Calculated properties

At the PBE level, a freestanding sheet of monoclinic Se4 Sn1 V1 (P2/m) (2 layers thick) (remark: doubtful) shows a largest spin moment on one atom of 1.182 μB.

According to HSE06, MnWO4 (P2/c) has a largest spin moment on one atom of 4.511 μB. Experiment gives MnWO4 (P2/c) an ordered moment of 4.6 μB (for Mn, at a low temperature, by neutron powder diffraction, on a polycrystal).

At the PBE level, tetragonal Co2 O5 Sr2 (P4/mmm) shows a largest spin moment on one atom of 2.193 μB. In experiments on SrCoO2.5 (Ima2), the ordered moment is 3.12 μB (for Co, give or take 0.13, the larger of two, on the octahedral site, at 10 K, by neutron diffraction, on a powder).

At the PBEsol+U level, a freestanding sheet of F12 Mn1 Sb2 shows a largest spin moment on one atom of 4.693 μB.

At the AM05 level, V substituting for W (6-fold site) in CdZnW2O8 (P2) (1 in 4) shows a largest spin moment on one atom of 0.109 μB.

At the HSE06@PBE level, N substituting for S (next to 1 Hg and 3 Mg) in MgHgS2 (R3m) (under +1.5% of biaxial strain in the (0001) plane ({111} on the underlying cubic axes), 25% N) (remark: doubtful: differences from other cells or methods may come from unequal k-meshes, smearings or other settings) shows a largest spin moment on one atom of 0.296 μB.

At the HSEsol level, a neutral Hg interstitial in trigonal Hg1 Se1 Te1 Zn1 (P3m1) (supercell size: 36 atoms) shows a largest spin moment on one atom of 0.000 μB.

At the HSE06@PBE level, rhombohedral Cl6 Li2 Re1 (R-3) shows a largest spin moment on one atom of 2.198 μB.

At the RPBE level, F-site O in rutile manganous fluoride (substituted fraction x = 1/16) shows a largest spin moment on one atom of 4.584 μB.

At the HSE03 level, a freestanding sheet of Cl6 Fe1 Sc1 shows a largest spin moment on one atom of 4.098 μB.

According to PBEsol, a neutral O-site vacancy (site 1 of 9) in monoclinic Ba2 O9 Sr1 Ti3 (Pm) (supercell size: 30 atoms) (remark: doubtful: differences from other cells or methods may come from unequal k-meshes, smearings or other settings) has a largest spin moment on one atom of 0.000 μB.

At the HSE06 level, BiSbScFeO6 (R3) shows a largest spin moment on one atom of 4.176 μB.

According to r²SCAN+rVV10, triclinic Au1 Co1 H4 O4 (P-1) has a largest spin moment on one atom of 1.885 μB.

According to optB88-vdW+U, rhombohedral Mn1 S3 Sb1 (R-3) has a largest spin moment on one atom of 3.749 μB.

At the TASK level, monoclinic Br1 Cl5 Co3 (Cm) shows a largest spin moment on one atom of 2.633 μB.

At the rev-vdW-DF2 level, brucite-type H<sub>2</sub>NiO<sub>2</sub> (+0.75% biaxial strain in the (0001) plane) shows a largest spin moment on one atom of 1.588 μB. In the lab, unstrained H2NiO2 (beta, brucite type, P-3m1) shows an ordered moment of 2 μB (powder, for Ni, neutron diffraction).

At the r²SCAN+rVV10 level, a freestanding sheet of CdCl2-type cobaltous chloride (R-3m) (3 layers thick) shows a largest spin moment on one atom of 2.625 μB.

At the HSE06 level, the hexagonal Cr2 Sb1 Te1(11-20) surface (P-6m2) (thickness t = 6.0 Å) shows a largest spin moment on one atom of 3.892 μB.

According to SCAN, a neutral K-site vacancy (11-fold site) in hexagonal tripotassium phosphide (P6<sub>3</sub>/mmc) (supercell size: 24 atoms) has a largest spin moment on one atom of 0.072 μB.

At the r²SCAN+rVV10 level, monoclinic C2 Co1 N2 S2 (C2/m) shows a largest spin moment on one atom of 0.890 μB. In the lab, it shows an ordered moment of 3.02 μB (for Co, 1.5 K, neutron powder diffraction).

At the PBEsol level, V substituting for Zr in ZrTiO4 (P2/c) (1 in 6) (remark: doubtful) shows a largest spin moment on one atom of 0.649 μB.

At the PBE+D3(BJ) level, VSn4S10 (C2/m) shows a largest spin moment on one atom of 0.906 μB.

According to PBE, vanadium-site Sn in tetragonal lanthanum orthovanadate (I4<sub>1</sub>/amd) (substituted fraction x = 1/6) has a largest spin moment on one atom of 0.106 μB.

According to PBE, the tetragonal Fe1 Mn1 Ni2(1 1 0) surface (P4mm) (thickness t = 5.2 Å) (remark: doubtful) has a largest spin moment on one atom of 3.784 μB.